## FrCu3S2 in P-3m1, no. 164
PBEsol0 results
calculated minimum direct band gap: 3.520 eV

## CsCuCdS2 in Cmme
PBE0 results
calculated minimum direct band gap: 4.176 eV

## CdPbF6 in R-3, no. 148
r2SCAN+SOC results
calculated minimum direct band gap: 3.080 eV

## Ba2Y2O5 in C2/m, no. 12
EV93 results
calculated minimum direct band gap: 3.481 eV

## HfPbO4 in P-421m, no. 113
LDA results
calculated minimum direct band gap: 0.798 eV

## 2H-ZnSe
HISS results
calculated minimum direct band gap: 2.904 eV
observed: band gap 2.8 eV (wurtzite, 0 K, direct)

## InAlPSb in Pmm2, no. 25, ε_biax = -3% in the (001) plane, all other strains zero
LMBJ results
calculated minimum direct band gap: 0.859 eV

## Cd4HgS3Se2 in Imm2, no. 44
r2SCAN0 results
calculated minimum direct band gap: 2.257 eV

## SrZn2As2 in P-3m1, no. 164
SG4 results
calculated minimum direct band gap: 0.353 eV

## LiNCO in R-3, no. 148
CAM-B3LYP results
calculated minimum direct band gap: 9.502 eV

## Si2SnGe in Cc, +2% uniaxial strain along [001], other dimensions held
HSEsol results
calculated minimum direct band gap: 0.986 eV
strain energy: 4.484 meV per atom
uniaxial stress (+ tensile, − compressive): 3.017 GPa

## Ta2O5 in Cmmm, no. 65
DD-RSH-CAM results
calculated minimum direct band gap: 5.149 eV
observed: Ta2O5 (Amm2): band gap 4.0 eV (powder, diffuse reflectance)